Computed values

PET-OMAD-S+D3(BJ) (machine-learned potential) run on diamond (C), -1% (001) biaxial strain finished: lattice thermal conductivity at 300 K, averaged over x, y and z = 2291 W/(m K), κL perpendicular to c at 300 K = 2283 W/(m K), lattice contribution to the c-axis thermal conductivity at 300 K = 2306 W/(m K), isotopically pure lattice thermal conductivity κ_pure at 300 K, averaged over x, y and z = 3033 W/(m K) [experiment: unstrained C (diamond, Fd-3m): thermal conductivity 2000 W/(m K) (293 K), thermal conductivity 19.5 W/(cm K), or 1950 W/(m K) (polycrystal, 298 K, CVD, 0.5 mm thick, 30 um grains, steady-state heat flow), thermal conductivity 2000 W/(m K)]
PET-OMat-S (machine-learned potential) run on zinc-blende ZnSe (F-43m), at 1 GPa finished: lattice thermal conductivity at 300 K, averaged over x, y and z = 17.48 W/(m K), isotopically pure lattice thermal conductivity κ_pure at 300 K, averaged over x, y and z = 18.38 W/(m K) [experiment: ZnSe (F-43m) at ambient pressure: thermal conductivity 18 W/(m K) (300 K, CVD material)]
PET-MAD-S 1.6 (machine-learned potential) run on 3C-SiC, -1.2% uniaxial strain parallel to [110] finished: lattice thermal conductivity at 300 K, averaged over x, y and z = 489.4 W/(m K), isotopically pure lattice thermal conductivity κ_pure at 300 K, averaged over x, y and z = 560.6 W/(m K) [experiment: unstrained SiC (β (3C), F-43m): thermal conductivity 490 W/(m K) (single crystal, 300 K)]
PET-OMAD-S+D3(BJ) (machine-learned potential) run on cubic ZnS, P = 4.5 GPa finished: lattice thermal conductivity at 300 K, averaged over x, y and z = 42.38 W/(m K), isotopically pure lattice thermal conductivity κ_pure at 300 K, averaged over x, y and z = 49.64 W/(m K) [experiment: ZnS (sphalerite, F-43m) at ambient pressure: thermal conductivity 26.6 W/(m K)]
DFT-PBEsol run on β-cristobalite SiO2 (I-42d), +1% uniaxial strain parallel to [001] (remark: doubtful) finished: lattice thermal conductivity at 300 K, averaged over x, y and z = 9.170 W/(m K), κL perpendicular to c at 300 K = 9.289 W/(m K), lattice contribution to the c-axis thermal conductivity at 300 K = 8.932 W/(m K), isotopically pure lattice thermal conductivity κ_pure at 300 K, averaged over x, y and z = 9.183 W/(m K) [experiment: unstrained SiO2 (amorphous, vitreous silica): thermal conductivity 1.4 W/(m K) (298 K); unstrained SiO2 (quartz, P3121): thermal conductivity 6.19 W/(m K) (in the basal plane, 323 K); unstrained SiO2 (α-quartz, P3121): thermal conductivity 10.7 W/(m K) (single crystal, along c, 323 K)]
PET-OMat-S (machine-learned potential) run on GaBAs2 (R3m), -1.5% uniaxial strain parallel to [0001] finished: lattice thermal conductivity at 300 K, averaged over x, y and z = 31.65 W/(m K), κL perpendicular to c at 300 K = 31.41 W/(m K), lattice contribution to the c-axis thermal conductivity at 300 K = 32.13 W/(m K), isotopically pure lattice thermal conductivity κ_pure at 300 K, averaged over x, y and z = 32.46 W/(m K)
PET-MAD-S 1.6 (machine-learned potential) run on delafossite AgInO2 finished: lattice thermal conductivity at 300 K, averaged over x, y and z = 14.96 W/(m K), κL perpendicular to c at 300 K = 13.87 W/(m K), lattice contribution to the c-axis thermal conductivity at 300 K = 17.12 W/(m K), isotopically pure lattice thermal conductivity κ_pure at 300 K, averaged over x, y and z = 15.02 W/(m K)
DFT-PBEsol run on CdTe finished: lattice thermal conductivity at 300 K, averaged over x, y and z = 6.376 W/(m K), isotopically pure lattice thermal conductivity κ_pure at 300 K, averaged over x, y and z = 6.539 W/(m K) [experiment: thermal conductivity 7.5 W/(m K) (300 K)]
PET-OMAD-S (machine-learned potential) run on antifluorite Na2Se (Fm-3m), -1.5% uniaxial strain along [001] finished: lattice thermal conductivity at 300 K, averaged over x, y and z = 3.635 W/(m K), κL perpendicular to c at 300 K = 3.652 W/(m K), lattice contribution to the c-axis thermal conductivity at 300 K = 3.600 W/(m K), isotopically pure lattice thermal conductivity κ_pure at 300 K, averaged over x, y and z = 3.668 W/(m K)
PET-OMAD-S (machine-learned potential) run on AlB3N4 (P-43m) finished: lattice thermal conductivity at 300 K, averaged over x, y and z = 133.6 W/(m K), isotopically pure lattice thermal conductivity κ_pure at 300 K, averaged over x, y and z = 141.4 W/(m K)
PET-MAD-S 1.6 (machine-learned potential) run on MgZn3S4 (I-42m) finished: lattice thermal conductivity at 300 K, averaged over x, y and z = 20.66 W/(m K), κL perpendicular to c at 300 K = 21.00 W/(m K), lattice contribution to the c-axis thermal conductivity at 300 K = 19.99 W/(m K), isotopically pure lattice thermal conductivity κ_pure at 300 K, averaged over x, y and z = 21.58 W/(m K)
PET-MAD-S 1.6 (machine-learned potential) run on MgZnO2 (P4/mmm), +1.6% biaxial strain in the (110) plane finished: lattice thermal conductivity at 300 K, averaged over x, y and z = 13.29 W/(m K), κL perpendicular to c at 300 K = 14.67 W/(m K), lattice contribution to the c-axis thermal conductivity at 300 K = 10.54 W/(m K), isotopically pure lattice thermal conductivity κ_pure at 300 K, averaged over x, y and z = 13.57 W/(m K)